Crystal & Symmetry & Case & Method & Remark & Result & observed \\
\hline
wurtzite aluminium arsenide & - & - & GFN1-xTB (tight binding) & - & G_VRH 27.41 GPa; Hill-averaged Young's modulus 72.36 GPa; elastic stiffness coefficient c11 105.9 GPa; elastic stiffness coefficient c12 54.00 GPa; elastic stiffness coefficient c13 37.31 GPa; elastic stiffness coefficient c33 134.0 GPa & AlAs (F-43m): shear modulus = 42.4 GPa, Young's modulus = 116 GPa \\
Ti3Ni3GeSi2 & P-62m & - & DFT-PBEsol & - & ρ 6.332 g/cm³; nearest-neighbor distance averaged over all atoms 2.406 angstrom; unit-cell parameter a 6.072 angstrom; c-axis length 3.684 angstrom; average distance from the Ni site to its 12 nearest neighbors 2.647 angstrom & - \\
BaZnOSe & Pm & +3% equibiaxial strain in (001) & PW91 & - & average electron effective mass 0.38 mₑ & - \\
Cd4ZnSe2Te3 & Imm2 & - & DFT-PBE & - & heat of formation -0.5 eV atom⁻¹ & - \\
Pd4GeSi & P-6 & - & DFT (r2SCAN) & - & cell volume per atom 15 Å3/atom & - \\
NiCu7In4 & P-3m1 & at 8 GPa & DFT (r2SCAN) & - & density of states within about 0.4 eV of the Fermi energy 0.241 states/eV per atom & - \\
Sr3Hf2SnO9 & P-3m1 & - & PBE0@PBE & - & computed bandgap 6.8 eV & - \\
Sc2LaAlO6 & R3 & - & DFT (LDA) & doubtful: it includes the strain energy of another functional's geometry & heat of formation -3.6 eV atom⁻¹ & - \\
Cd2BeSe3 & P3m1 & - & DFT-PBEsol & - & computed bandgap 0.9 eV & - \\
AgBiNCl & R3m & P = 1.5 GPa & rev-vdW-DF2 & - & unit-cell parameter a 3.610 angstrom; c-axis length 20.34 angstrom; ρ 7.952 g/cm³; nearest-neighbor distance averaged over all atoms 2.503 angstrom; distance from chlorine to the closest atom in its first coordination shell 2.694 angstrom; maximum first-shell bond length around chlorine 2.694 angstrom & - \\
ScSbSeTe2 & - & sheet & DFT-PBE & - & hole conductivity effective mass (directional harmonic mean) 0.405 mₑ & - \\
Ni3AgAl4 & Cmmm & +1.5% biaxial strain in the (001) plane, other dimensions held & DFT-PBE & - & density of states within about 0.2 eV of the Fermi energy 0.329 states/eV per atom & - \\
MnPtGa & F-43m & using the MnPtSb cell parameters & DFT-PBE & - & net spin moment 1.3 μB/atom & unstrained MnPtGa (C1_b half-Heusler, F-43m): saturation moment per atom = 1.06 μB \\
strontium titanium oxide & P4mm & +1.6% equibiaxial strain in (001) & revPBE & - & hole conductivity effective mass (directional harmonic mean) 1.261 mₑ; E_strained − E_unstrained 4.927 meV/atom; mean in-plane normal stress in the tension-positive convention 4.047 GPa & - \\
SnGeO4 & Cmmm & -1% equibiaxial strain in (001) & DFT-PBEsol & - & softest optical mode frequency at q = 0 (negative if unstable) 108.8 cm-1 & - \\
Zr4Al3 & P6/mmm & -2.4% biaxial strain in the (0001) plane & DFT-PBEsol & - & cell volume per atom 19 Å3/atom & - \\
Ge2ZrNbO6 & P4/mmm & - & SevenNet-l3i5 (machine-learned potential) & - & softest optical mode frequency at q = 0 (negative if unstable) -270.2 cm-1 & - \\
Ca4GeBr4 & P-43m & - & DFT-PBE & - & computed bandgap 0.5 eV & - \\
CsCl-type CuZr & - & -0.5% strain applied along the [110] axis & revPBE & - & computed bandgap 0.0 eV & - \\
zinc telluride & - & P = 1 GPa & HSE06@PBE & - & computed bandgap 2.0 eV & ZnTe (sphalerite, F-43m) at ambient pressure: band gap = 2.2 eV \\
CoNi2Cu2 & R3m & - & DFT-PBEsol & - & net spin moment 0.4 μB/atom & - \\
nickeline (nickel monoarsenide) & P63/mmc & P = 5 GPa & DFT-PBEsol & - & softest optical mode frequency at q = 0 (negative if unstable) 137.1 cm-1 & - \\
cubic monocalcium silicate perovskite & - & - & GW (G0W0@LDA) & - & computed minimum direct energy gap 6.811 eV & - \\
cubic perovskite SrNbO3 & - & - & DFT-PBE & - & cell volume per atom 13 Å3/atom & SrNbO3 (Pnma): volume = 13.07 Å³/atom (diffraction) \\